Calculations on WGeSi in Cmcm with GGA-PBE yield a Debye temperature derived from elastic moduli of 515.1 K. With GGA-PBE, we obtain for a (0 1 0)-oriented surface of Ta-W-Mo compound TaWMo in Fmm2 (11.5 Å thick layer) an avg. NN distance rNN of 2.733 angstrom, an extent of the slab's atomic coordinates along the surface normal of 9.272 angstrom and a minimum distance between any two atoms of 2.692 angstrom. Experimentally, CsH (Fm-3m) has a volume of 32.40 Å³/atom (diffraction). With GGA-PBEsol, we obtain for rock-salt cesium hydride an average volume per atom of 30.7 Å^3/atom. Calculations on a sheet of 1T-HfSe2 in P-3m1 (2 layers) with LDA yield an ionization potential of 5.75 eV.